DFT results

orthorhombic Ge2 O8 Si1 W1 (Cmm2) by DFT-PBEsol → lowest optical phonon at the zone centre (negative if imaginary) 167.1 cm⁻¹
orthorhombic Ge1 O2 (Pccn), +4.5% biaxial strain in the (001) plane by DFT-r2SCAN (remark: doubtful) → hole mass (harmonic mean over directions) 2.577 m_e, energy relative to the unstrained cell 27.84 meV/atom
LuNiFeO4 (R3m) by PET-OMat-S (machine-learned potential) (remark: without LO-TO splitting) → top optical phonon 645 cm⁻¹
CuPt-ordered InGaSb2 (R3m), at 2 GPa by DFT-r2SCAN → lowest optical phonon at the zone centre (negative if imaginary) 34.49 cm⁻¹
Mo1 Re1 S4, 2D form, +1.6% biaxial strain in its plane by CHGNet 0.3.0 (machine-learned potential) → energy relative to the unstrained cell 5.854 meV/atom, mean in-plane stress, positive in tension 1.913 N/m
hexagonal Co1 Ge1 W1 (P-62m), spins alternating (0001) planes by DFT-PBEsol (remark: doubtful: it includes the strain energy of another functional's geometry) → energy relative to the ferromagnetic start 22.67 meV per Co atom
cubic Te (Pm-3m), -2.4% biaxial strain in the (001) plane by DFT-PBEsol (remark: doubtful) → density of states at the Fermi level 0.527 states/eV per atom, energy relative to the unstrained cell 15.38 meV/atom
LiBiPCl (Pmn21) by PET-MAD-S 1.6 (machine-learned potential) → lowest optical phonon at the zone centre (negative if imaginary) 47.49 cm⁻¹
orthorhombic ordered Mg0.75Hg0.25F2 (Pmmm) by GLLB-SC → mean electron mass 0.97 electron masses
rhombohedral O6 Sc2 Sr1 Ti1 (R32) by DFT-PBE → mean electron mass 1.12 electron masses
orthorhombic Fe3 Li4 Mo1 P4 (Amm2) by DFT-PBE → longest distance from P to its first shell of neighbours 2.844 Å
Fe5Pt2Ni4Ag (Pmm2), +0.75% shear strain between [010] and [001] by vdW-DF2 → net moment 1.39 μB per atom
Ti2TaVC4 (C2/m), -4.5% biaxial strain in the (001) plane by SevenNet-l3i5 (machine-learned potential) → energy relative to the unstrained cell 76.63 meV/atom, mean in-plane stress, positive in tension -27.86 GPa
hexagonal B2 C2 Cd3 Ge3 (P-6m2), at 4.5 GPa by DFT-PBEsol → theoretical band gap 0.00 eV
monoclinic ordered Sn0.5Si0.5O2 (P21), +1.6% biaxial strain in the (100) plane by DFT-PBE → theoretical smallest direct gap 2.796 eV
La2TiCoO6 (Fm-3m) by DFT-HSE06 (remark: doubtful: a missing or small moment may come from starting with too little spin, or none) → largest spin moment on one atom 0.930 μB [measured: La2TiCoO6 (P21/c): ordered moment = 2.88 μB (for Co, 1.5 K, neutron powder diffraction)]